DFT results

| Compound | Space group | System | Method | Remark | Result | experimental value |
|---|---|---|---|---|---|---|
| NbOTe | Cmmm | - | SevenNet-0 (machine-learned potential) | - | ΔEf -1.3 eV/atom | - |
| GeSc2Se2Te2 | I-4m2 | +1.5% biaxial strain in the (001) plane | PBEsol | - | volume per atom 26 Å³ per atom | - |
| Mn6SiGeC2 | P4/mmm | - | MACE-MPA-0 (machine-learned potential) | - | volume per atom 11 Å³ per atom | - |
| hcp elemental ruthenium | - | +3% biaxial strain in the (10-10) plane | GFN1-xTB (tight binding) | without LO-TO splitting | highest-frequency Γ mode without LO–TO splitting 141 cm^-1 | - |
| orthorhombic barium dihydride | - | - | PBEsol | - | static relative permittivity 11 | - |
| Sn2Li2C3 | R3m | +1.6% biaxial strain in the (0001) plane | PBE+D3 | - | electronic density of states near the Fermi level (within about 0.2 eV) 0.347 states/eV per atom | - |
| CrF2 (chromous fluoride) | P21/c | +0.75% uniaxial strain along [100] | PBE | doubtful | reciprocal of the direction-averaged inverse hole effective mass 7.204 m0 | - |
| Sn2Ni2Cu3Ag | Pm | - | r²SCAN | - | ΔEf 0.0 eV/atom | - |
| ordered Cd0.75Zn0.25S | Pm | +1% biaxial strain in the (001) plane | PBEsol | - | largest Cd–ligand distance in the first coordination shell 2.558 Å; strain perpendicular to the (001) plane -0.845 % | - |
| Ba2TiSnO6 | Amm2 | +0.8% uniaxial strain along [001] | PBEsol | - | largest O–ligand distance in the first coordination shell 2.083 Å; average lateral strain -0.142 % | - |
| Sr2TiRuO6 | P4/mmm | on the lattice of Ba2TiRuO6 | r²SCAN | - | electronic density of states near the Fermi level (within about 0.2 eV) 0.136 states/eV per atom; maximum atom-resolved spin moment 1.156 μB | - |
| CsCl-type ruthenium monosilicide | Pm-3m | - | r²SCAN | - | electronic density of states near the Fermi level (within about 0.2 eV) 0.109 states/eV per atom; energy difference ΔE with respect to the P213 phase 10.44 meV/atom | - |
| ordered Ta1.5Nb1.5Si | R32 | - | MACE-MPA-0 (machine-learned potential) | - | G_Hill 111.8 GPa; E_VRH 287.7 GPa; elastic stiffness constant C11 368.1 GPa; elastic stiffness constant C12 146.8 GPa; elastic stiffness constant C13 158.3 GPa; elastic stiffness constant C33 358.9 GPa | - |
| In2V3O8 | P4bm | - | PBE+U | - | volume per atom 18 Å³ per atom | - |
| ZnBeSeTe | P3m1 | - | r²SCAN | - | volume per atom 23 Å³ per atom | - |
| InGaSb2 | Cm | - | MACE-MPA-0 (machine-learned potential) | - | volume per atom 26 Å³ per atom | - |
| AlGaIn2O6 | P-6m2 | at 2 GPa | WC | - | computed minimum direct energy gap 2.433 eV | - |
| GaScGeSiO7 | P1 | -1% biaxial strain in the (001) plane | r²SCAN | doubtful | reciprocal of the direction-averaged inverse hole effective mass 2.103 m0 | - |
| Sn2AuRhZr2 | R3m | - | GW (G0W0@PBE) | - | computed minimum direct energy gap 1.419 eV | - |
| InBAsSb | Pmm2 | - | AM05 | - | computed bandgap 0.0 eV | - |
| ZnPbSSe | Pmm2 | - | PBEsol | - | volume per atom 28 Å³ per atom | - |
| Li3P (trilithium phosphide) | Fm-3m | - | PBE | - | compression modulus 45 GPa | Li3P (hexagonal Na3As-type, P63/mmc): bulk modulus 30 GPa (powder, 300 K, XRD pressure-volume data) |
| TiHfPb2O6 | P4mm | - | r2SCAN+rVV10 | - | ΔEf -2.7 eV/atom | - |
| TaO2 | Pa-3 | - | rVV10 | - | volume per atom 11 Å³ per atom | TaO2 (I41/a): volume 11.31 Å³/atom (diffraction) |